formula & space group & case & measured & method & remark & result \\
\hline
HfSi₅C₅Sn & P3m1 & - & - & rSCAN & doubtful & average DOS within approximately ±0.4 eV of the Fermi level 0.176 states/eV per atom \\
alpha-Nb₂C & Pnma & uniaxial ε_[010] = +1.6%, ε⊥ = 0 & - & DFT (PBEsol) & - & average DOS within approximately ±0.4 eV of the Fermi level 0.479 states/eV per atom; strain energy per atom 4.255 meV per atom; uniaxial stress (+ tensile, − compressive) 6.570 GPa \\
TaNbN₂ & P6̄ & +3% biaxial strain parallel to (0001) & - & DFT (PBEsol) & - & average DOS within approximately ±0.4 eV of the Fermi level 0.135 states/eV per atom; strain energy per atom 39.58 meV per atom; mean biaxial stress (tension positive) 18.49 GPa \\
TaNb₇C₄N₄ & C2 & +0.8% biaxial strain parallel to (001) & - & DFT (PBEsol) & - & average DOS within approximately ±0.4 eV of the Fermi level 0.526 states/eV per atom; strain energy per atom 2.313 meV per atom; mean biaxial stress (tension positive) 4.339 GPa \\
VSn₂ & Fddd & uniaxial ε_[010] = +1.6%, ε⊥ = 0 & - & DFT (LDA) & - & average DOS within approximately ±0.4 eV of the Fermi level 0.705 states/eV per atom \\
Li₈WO₆ & R3̄ & - & - & SCAN & doubtful & average DOS within approximately ±0.4 eV of the Fermi level 0.423 states/eV per atom \\
V₂TaMoS₈ & P6̄m2 & +1.5% biaxial strain parallel to (0001) & - & PBE+D3(BJ) & - & average DOS within approximately ±0.4 eV of the Fermi level 0.403 states/eV per atom; spin polarisation of the electronic states near the Fermi level -21.52 %; maximum spin magnetic moment on a single atom 0.803 μ_B; strain energy per atom 5.668 meV per atom; mean biaxial stress (tension positive) 3.532 GPa \\
HfZr₂N₃ & P3̄m1 & - & - & DFT (PBEsol) & - & average DOS within approximately ±0.4 eV of the Fermi level 0.320 states/eV per atom \\
Hf₂VN₃ & P2/m & +1.2% biaxial strain parallel to (001) & - & DFT (PBEsol) & - & average DOS within approximately ±0.4 eV of the Fermi level 0.431 states/eV per atom; spin polarisation of the electronic states near the Fermi level 20.69 %; maximum spin magnetic moment on a single atom 1.313 μ_B; strain energy per atom 4.044 meV per atom; mean biaxial stress (tension positive) 5.407 GPa \\
Zr₂CN & Pnma & - & - & SCAN & - & average DOS within approximately ±0.4 eV of the Fermi level 0.304 states/eV per atom \\
hexagonal close-packed Ni & - & spins antiparallel between neighbouring (0001) planes & - & DFT (PBEsol) & doubtful & average DOS within approximately ±0.4 eV of the Fermi level 2.280 states/eV per atom \\
TaNbVN₃ & P3m1 & 2 GPa & - & revPBE & - & average DOS within approximately ±0.4 eV of the Fermi level 0.298 states/eV per atom \\
Hf₃ZrN₂ & Immm & - & - & DFT (PBE) & - & average DOS within approximately ±0.4 eV of the Fermi level 0.437 states/eV per atom; energy difference ΔE with respect to the Amm2 ordered configuration 0.085 meV per atom \\
spinel ZnNi₂O₄ & - & +3.6% biaxial strain parallel to (111) & - & DFT (PBE) & - & average DOS within approximately ±0.4 eV of the Fermi level 0.515 states/eV per atom; maximum spin magnetic moment on a single atom 0.959 μ_B; mean biaxial stress (tension positive) 9.719 GPa \\
W2Mo5N7 & P-6m2 & -0.75% biaxial strain in the (0001) plane & - & DFT (PBE) & - & average DOS within approximately ±0.4 eV of the Fermi level 0.556 states/eV per atom; strain energy per atom 2.397 meV per atom; mean biaxial stress (tension positive) -4.851 GPa \\
Nb₅MoC₃B₃ & P3m1 & 7.5 GPa & - & PW91 & - & average DOS within approximately ±0.4 eV of the Fermi level 0.430 states/eV per atom \\
TaMo₃S₈ & P6̄m2 & -0.5% biaxial strain parallel to (0001) & - & PBE+D3(BJ) & - & average DOS within approximately ±0.4 eV of the Fermi level 0.173 states/eV per atom; strain energy per atom 0.867 meV per atom; mean biaxial stress (tension positive) -1.474 GPa \\
Ta₂NbWSe₈ & P1̄ & - & - & DFT (r2SCAN) & - & average DOS within approximately ±0.4 eV of the Fermi level 0.588 states/eV per atom \\
Mn₄ZnO₈ & C2/m & +0.8% biaxial strain parallel to (001) & - & DFT (PBE) & - & average DOS within approximately ±0.4 eV of the Fermi level 0.333 states/eV per atom; spin polarisation of the electronic states near the Fermi level 47.94 %; maximum spin magnetic moment on a single atom 3.418 μ_B; strain energy per atom 1.125 meV per atom; mean biaxial stress (tension positive) 2.239 GPa \\
Ti₃Nb₂VN₆ & Amm2 & -1.5% biaxial strain parallel to (001) & - & DFT (PBEsol) & - & average DOS within approximately ±0.4 eV of the Fermi level 0.450 states/eV per atom \\
VTa₂MoSi₈ & P4/mmm & - & - & DFT (LDA) & - & average DOS within approximately ±0.4 eV of the Fermi level 0.289 states/eV per atom \\
NbW3S3Se5 & Cm & - & - & r2SCAN+rVV10 & doubtful & average DOS within approximately ±0.4 eV of the Fermi level 0.254 states/eV per atom \\
PtNi₇Si₈ & Cm & 7.5 GPa & - & SCAN & - & average DOS within approximately ±0.4 eV of the Fermi level 0.263 states/eV per atom \\
TaZrPt₂Te₈ & P2/m & - & - & DFT (PBEsol) & - & average DOS within approximately ±0.4 eV of the Fermi level 0.608 states/eV per atom \\
SnSi₇C₅Ge₃ & Pm & - & - & DFT (LDA) & - & average DOS within approximately ±0.4 eV of the Fermi level 0.202 states/eV per atom \\
ZrCo6Ge4Si2 & P-6m2 & - & - & TPSS & - & average DOS within approximately ±0.4 eV of the Fermi level 0.637 states/eV per atom \\
HfFe6Ge6-type LuMn₆Sn₆ & - & spins antiparallel between neighbouring (0001) planes & LuMn6Sn6 (P6/mmm): ordered moment = 2.14 μB (for Mn, 2 K, neutron diffraction) & DFT (PBE) & - & average DOS within approximately ±0.4 eV of the Fermi level 0.704 states/eV per atom; maximum spin magnetic moment on a single atom 2.483 μ_B; E − EFM (FM-initialized reference) 31.79 meV per Mn atom \\
Ti₆VSiC₄ & P6̄m2 & +1% biaxial strain parallel to (101̄0) & - & DFT (PBEsol) & - & average DOS within approximately ±0.4 eV of the Fermi level 0.522 states/eV per atom; spin polarisation of the electronic states near the Fermi level 3.56 %; maximum spin magnetic moment on a single atom 0.599 μ_B; strain energy per atom 2.609 meV per atom; mean biaxial stress (tension positive) 3.527 GPa \\
Hf₃VCN₃ & Amm2 & non-spin-polarized & - & DFT (PBE) & - & average DOS within approximately ±0.4 eV of the Fermi level 0.410 states/eV per atom; energy difference E − EFM (reference initialized as FM) 28.89 meV per V atom \\
CoFe₂O₄ & Fd3̄m & - & - & WC & - & average DOS within approximately ±0.4 eV of the Fermi level 0.780 states/eV per atom; spin polarisation of the electronic states near the Fermi level -90.84 %; maximum spin magnetic moment on a single atom 2.106 μ_B \\
HfTi₇Si₈ & Cm & -2.4% uniaxial strain parallel to [010] & - & DFT (LDA) & - & average DOS within approximately ±0.4 eV of the Fermi level 0.390 states/eV per atom; strain energy per atom 6.271 meV per atom; uniaxial stress (+ tensile, − compressive) -5.456 GPa \\
VTi3Si8 & Amm2 & on the lattice of HfTi3Si8 & - & DFT (r2SCAN) & - & average DOS within approximately ±0.4 eV of the Fermi level 0.391 states/eV per atom \\